crystal	symmetry	case	theory	computed energy gap [eV]	observed
BaMg3S4	P63/mmc	-	DD-RSH-CAM	3.32	-
SrBiPO<sub>6</sub>	P312, no. 149	cell parameters taken from BaBiPO<sub>6</sub>	DD-RSH-CAM	4.29	-
Ca2BiInS5	Cmc21	-	vdW-DF-cx	1.53	-
Mn2Au3Cu	P4/mmm	-	PBEsol+SOC	0.00	-
Hf3TiO8	C2/m	-	DFT (LDA)	2.46	-
RbAg<sub>2</sub>YCl<sub>6</sub>	R-3, no. 148	cell parameters taken from KAg<sub>2</sub>YCl<sub>6</sub>	TM	3.31	-
InAl<sub>5</sub>As<sub>6</sub>	C222, no. 21	-	DD-RSH-CAM	2.19	-
Zn2STe	P3m1	+2% uniaxial strain along [11-20]	DFT (PBEsol)	0.30	unstrained ZnS0.5Te0.5 (alloy): band gap = 2.36 eV
Pb<sub>4</sub>S<sub>2</sub>SeTe	C2/m, no. 12	-	DFT (r2SCAN)	0.79	-
Te<sub>2</sub>As<sub>2</sub>S	R-3m, no. 166	at p = 4 GPa	ωB97X	4.53	-
VS2IBr	P-1	on the lattice of NbS2IBr	vdW-DF3-opt2	0.75	-
zinc-blende SiGe	F-43m	+1.5% uniaxial strain along [110]	DD-r²SCANH	0.96	Si0.5Ge0.5 (alloy, amorphous): optical gap = 1.43 eV (film, hydrogenated a-Si,Ge:H, about 50 at.% Ge, magnetron sputtered, Tauc plot)
cesium hydrogen sulfide	P2<sub>1</sub>/m, no. 11	(010) biaxial strain, ε = +1%	DD-RSH-CAM	6.01	-
Li<sub>2</sub>HgSnSeTe<sub>3</sub>	Cm, no. 8	+2.4% strain along the [010] axis, no transverse cell relaxation	DD-r²SCANH	1.32	-
Mg<sub>3</sub>ZnO<sub>4</sub>	P4/nmm, no. 129	(001) biaxial strain, ε = -2.25%	hybrid DFT (HSE06)	4.46	-
CdHg3O4	Pm	+2% biaxial strain in the (010) plane, other dimensions held	BEEF-vdW	0.49	-
Ga<sub>3</sub>AlPN<sub>3</sub>	Pm, no. 6	-	DFT (r2SCAN)	0.26	-
CaCu3Si	I4mm	-	DFT (LDA)	0.00	-
molybdenum monoarsenide	P-6m2, no. 187	-3% uniaxial strain parallel to [0001]	DFT (PBEsol)	0.00	-
Bi<sub>4</sub>Se<sub>3</sub>STe<sub>2</sub>	Pm, no. 6	-	HSE06+D3(BJ)	1.21	-
Na2LiPO4	I-42m	-	hybrid DFT (HSE06)	5.83	-
RbAlC<sub>2</sub>O<sub>6</sub>	R-3, no. 148	-	DFT (r2SCAN)	5.44	-
AgGaSTe	I2<sub>1</sub>2<sub>1</sub>2<sub>1</sub>, no. 24	-	TASK	1.70	-
InGaN2	P3m1	at 3 GPa	DFT (PBEsol)	0.36	In0.5Ga0.5N (alloy, wurtzite, P63mc): band gap = 1.75 eV (film, 295 K, optical absorption)